DFT results

Au3Co (P4/mmm, no. 123) / SCAN+rVV10 (remark: not the ground state; doubtful: it includes the strain energy of another functional's geometry) / formation energy: 0.02 eV per atom
TaTi2Al4 (I4/mmm) / DFT-PBEsol / mean density of states in a window of roughly ±0.2 eV centred on E_F: 0.549 states/eV per atom / polycrystalline shear modulus in the Voigt-Reuss-Hill approximation: 78.57 GPa / Hill-averaged Young's modulus: 196.2 GPa / stiffness matrix element C11: 217.8 GPa / stiffness matrix element C12: 123.7 GPa / stiffness matrix element C13: 73.85 GPa
CaSrBa2S4 (P2/m, no. 10), +2.25% uniaxial strain along [100], other dimensions held / DFT-PBEsol / strain energy per atom: 3.684 meV atom⁻¹ / uniaxial stress (tension positive): 1.837 GPa
CuPt3CaSr (R3m, no. 160) / hybrid DFT (HSE06) / calculated bandgap energy: 0.00 eV
NbSn (P213) / PBEsol+DMFT / calculated bandgap energy: 0.00 eV
WNbSSe3 (P3m1, no. 156), at 8 GPa / optPBE-vdW / calculated bandgap energy: 0.00 eV
Sr2B2S5 (P1, no. 1) / DFT-PBEsol / ε(0): 7.8
wurtzite cadmium sulphide (P63mc, no. 186), +1% biaxial strain in the (11-20) plane / DFT (r2SCAN) / strain energy per atom: 1.065 meV atom⁻¹ / direction-averaged in-plane stress σ_ip (positive for tension): 0.807 GPa
ZnCu2SiS3Se (Cm, no. 8) / DFT (r2SCAN) / lowest zone-centre optic mode frequency (negative when imaginary): 78.10 cm-1 / relative permittivity ε_r (electronic contribution, averaged over directions): 7.104 / direction-averaged n(0): 2.665
aluminum selenide (Cc, no. 9), +2% biaxial strain in the (001) plane, other dimensions held / DFT-PBEsol / strain energy per atom: 3.905 meV atom⁻¹ / direction-averaged in-plane stress σ_ip (positive for tension): 1.173 GPa
TiO2 (Pna21) / DFT-PBEsol / ε(0): 7.2; vs lab value: TiO2 (phase not stated): static permittivity = 104 (ceramic, at 3 GHz)
Zn2NaRbAs2 (P-3m1, no. 164) / DFT (r2SCAN) / average electron effective mass: 0.09 m₀
PdZr2Si2 (Immm, no. 71) / WC / mean density of states in a window of roughly ±0.2 eV centred on E_F: 0.636 states/eV per atom
Cd2SeTe (I-42d, no. 122), at 0.5 GPa / DFT-PBEsol / volume per atom: 30.7 Å³/atom
PtRu2 (P-62m, no. 189), on the lattice of Ru2Ni / DFT-PBEsol / e-ph resistivity at room temperature (I ∥ ab): 15.18 micro-ohm cm / ρ_ph(300 K) along c: 11.67 micro-ohm cm / electron-phonon coupling constant λ: 0.494 / 300 K electron mean free path: 4.871 nm
CuAg5 (Pmmm, no. 47) / DFT (r2SCAN) / volume per atom: 16.4 Å³/atom
NbHf2Te2 (I4/mmm, no. 139) / r²SCAN+D3(BJ) / volume per atom: 23.9 Å³/atom
NiMo3 (Pm-3n, no. 223) / hybrid DFT (HSE06) / calculated bandgap energy: 0.00 eV
Cd8S6SeTe (R3m, no. 160) / PET-OMAD-S (machine-learned potential) / polycrystalline shear modulus in the Voigt-Reuss-Hill approximation: 16.16 GPa / Hill-averaged Young's modulus: 44.20 GPa / stiffness matrix element C11: 81.58 GPa / stiffness matrix element C12: 45.06 GPa / stiffness matrix element C13: 39.88 GPa / stiffness matrix element C33: 89.28 GPa
orthorhombic lanthanum tantalate, -3.6% biaxial strain in the (010) plane, other dimensions held / DFT-PBEsol (remark: without LO-TO splitting) / highest optical phonon frequency at Γ: 839 cm-1; vs lab value: unstrained LaTaO4 (P21/c): highest zone-centre phonon = 832 cm⁻¹ (polycrystal, 97.5% dense, infrared reflectivity fit)
SnTaCu (P63/mmc, no. 194) / PET-OMat-S (machine-learned potential) / lowest zone-centre optic mode frequency (negative when imaginary): 54.63 cm-1
SnZn2Mg3 (P4/mmm, no. 123) / DFT-PBEsol / lowest zone-centre optic mode frequency (negative when imaginary): 47.10 cm-1
Al2SiS (I-42d) / mBEEF / volume per atom: 21.5 Å³/atom
alpha-cristobalite SiO2 (P41212) / DFT (r2SCAN) / formation energy: -3.05 eV per atom; vs lab value: formation enthalpy = -909.5 kJ/mol, or -3.142 eV/atom (α-cristobalite, 298 K)